Computed values

Formula, Symmetry, System, Method, Remark, Result, experiment
Ba1 O8 P2 Zr1, #164, "Si substituting for P (Si_P), 1 in 6", PBE, doubtful: it includes the strain energy of another functional's geometry, substitution energy 1.13 eV, -
ordered Si0.5Ge0.25Sn0.25, #156, -, PBE, -, formation energy 0.14 eV/atom, -
C2 N2 Nb3 Ti1, #156, -, PBEsol, -, density of states within about 0.4 eV of the Fermi level 0.527 states/eV per atom, -
Al1 B1 Li2 S4, #82, -, PET-OMAD-S (machine-learned potential), -, formation energy -1.04 eV/atom, -
Bi1 Br1 Cd1 S2, #12, -, LDA, -, computed band gap 1.56 eV, -
O2 Si1, #5, "Sb substituting for Si (Sb_Si) (site 3 of 3), 1 in 8", r2SCAN0, doubtful, computed widest gap near the Fermi level 3.173 eV, undoped O2 Si1 (phase not stated): band gap = 9.0 eV (300 K)
rock-salt InN, Fm-3m, "(001) surface, 13.9 Å film", PBEsol, doubtful, density of states within about 0.2 eV of the Fermi level 0.061 states/eV per atom, -
K1 La1 Mg2 O4, #123, -, PBEsol, -, lattice constant a 4.036 Å; lattice constant c 7.120 Å; density 4.162 g/cm³; mean distance to the nearest neighbour 2.193 Å; mean distance from K to its 8 nearest neighbours 2.875 Å, -
FeNiB2, P21/m, "(010) surface, 6.0 Å film", PBEsol, doubtful, surface energy 3.30 J/m2, -
ordered NbAs0.5P0.5(010) slab, #44, 3.4 Å film, PBE, -, ionization energy 4.95 eV, -
Cu1 Se2(010) slab, #58, 9.3 Å film, r2SCAN+rVV10, -, work function 5.33 eV, -
MoAl12, Im-3, "neutral H interstitial, 26-atom cell", PBEsol, -, largest shift of a host atom 0.021 Å, -
F1 Li1, #139, "neutral Li vacancy defect (Vac_Li), under +0.5% of biaxial strain in the (001) plane, 32-atom cell", PBE, -, net spin moment of the cell 1 μB; largest spin moment on one atom 0.083 μB, -
Al1 N5 Sc3 Y1, #160, "O substituting for N (O_N) (site 1 of 5), 1 in 15", MACE-MPA-0 (machine-learned potential), -, substitution energy -3.49 eV, -
orthorhombic WP2(010) slab, -, 11.1 Å film, r2SCAN, doubtful: it includes the strain energy of another functional's geometry, surface energy 1.54 J/m2, -
GaAs, P-3m1, -, PBE, -, density of states within about 0.4 eV of the Fermi level 0.474 states/eV per atom, -
As2 Ga3 Sb1(100) slab, #119, 8.4 Å film, PBE, -, mean distance to the nearest neighbour 2.519 Å; distance between the film's outermost nuclei 6.909 Å; shortest distance between two atoms 2.467 Å, -
ordered Hf0.5Zr0.5N, #12, -, PBE, -, elastic Debye temperature 555.5 K, -
Bi1 Fe2 Sb1 V2, #115, -, r2SCAN, -, elastic Debye temperature 306.9 K, -
half-Heusler LuNiSb(110) slab, -, 4.4 Å film, PBE, doubtful: it includes the strain energy of another functional's geometry, surface energy 1.23 J/m2, -
Bi1 Sb3 Se4 Te2, #6, "atomically thin sheet, 2 layers", PBE+D3(BJ), -, electron affinity 4.71 eV, -
Pd, Fm-3m, -, PBE, -, density of states within about 0.2 eV of the Fermi level 2.241 states/eV per atom; mean Fermi velocity 2.783 10⁵ m/s, -
ordered W0.5Mo0.5STe, #156, "In substituting for W (In_W), 1 in 4", rVV10, -, lattice constant a 3.457 Å; lattice constant c 13.20 Å; mean distance from the doped site to its 6 nearest neighbours 2.798 Å; change in volume per atom 2.962 %, -
Al1 As3 Ga1 In1, #156, -, PBEsol, -, lattice constant a 4.115 Å; lattice constant c 10.07 Å, -
hexagonal TiB2, -, -, PBE, -, volume 8.6 Å³/atom, volume = 8.59 Å³/atom (diffraction)
C, -, atomically thin sheet, PBE+D3(BJ), -, work function 4.28 eV, -
ordered Hf0.2Zr0.8, #187, "Y substituting for Hf (Y_Hf), 25% Y", r2SCAN, -, density of states within about 0.4 eV of the Fermi level 0.973 states/eV per atom, -
C3 Ge1 Si3 Sn1, #156, "Al substituting for Si (Al_Si) (next to 3 C), 1 in 12", PET-OMAD-S (machine-learned potential), -, substitution energy -0.79 eV, -
ordered Ge0.5Si0.5O2(010) slab, #65, 12.3 Å film, MS2, doubtful: it includes the strain energy of another functional's geometry, surface energy 1.15 J/m2, -
Cu, Fm-3m, -, r2SCAN, -, lattice constant a 3.581 Å, "a = 3.615 Å (fcc, precise measurement)"
C2 Hf1 Si1(11-20) slab, #156, 10.1 Å film, r2SCAN, -, mean distance to the nearest neighbour 1.908 Å; distance between the film's outermost nuclei 8.750 Å; shortest distance between two atoms 1.780 Å, -
F3 H1 Na4, #221, -, PET-MAD-S 1.6 (machine-learned potential), -, bulk modulus 42 GPa, -